DFT results

compound  symmetry  system  method  theoretical minimum direct band gap [eV]  experiment
Tl₂Al₂SSe₃  P3m1, no. 156  -  PBE  0.640  -
ScN  P6₃mc, no. 186  in the InN lattice  r²SCAN0  5.198  unstrained ScN (rock-salt, Fm-3m): smallest direct gap 2.1 eV
B₆As₅N  P31m, no. 157  in the B₆P₅N lattice  HSE06@PBE  1.570  -
ZrSn₂S₆  -  two-dimensional (2D) nanosheet, in the TiSn₂S₆ lattice  LAK  1.994  -
Cs₄Au₆S₅  P31m, no. 157  under uniaxial strain of +1.5% in the [0001] direction  HSE06@PBE  3.165  -
ordered W₀.₅Mo₀.₅O₃  Amm2, no. 38  +2% (001) biaxial strain  HSE06@PBE  2.863  -
ScIn₂GaO₆  R3, no. 146  -  r²SCANh  4.262  -
PbBr₂  Cmce, no. 64  -  GW (G₀W₀@PBE)  3.737  PbBr2 (Pnma): optical gap 3.93 eV (8 K, two-photon excitation spectroscopy)
matlockite (PbFCl)  P4/nmm, no. 129  +1.5% (001) biaxial strain  WC  3.325  unstrained PbFCl (P4/nmm): band gap 5.2 eV (single crystal, reflection spectroscopy)
2H-CuAlO₂  P6₃/mmc, no. 194  -  GW (G₀W₀@PBE)  3.641  -
Pb4SSeTe2  Pmm2  +1.6% biaxial strain in the (010) plane, other dimensions held  PBE  0.508  -
Ga₃P₂As  P3m1, no. 156  shear strain of +3% between the [112̄0] and [0001] directions  GLLB-SC  2.055  -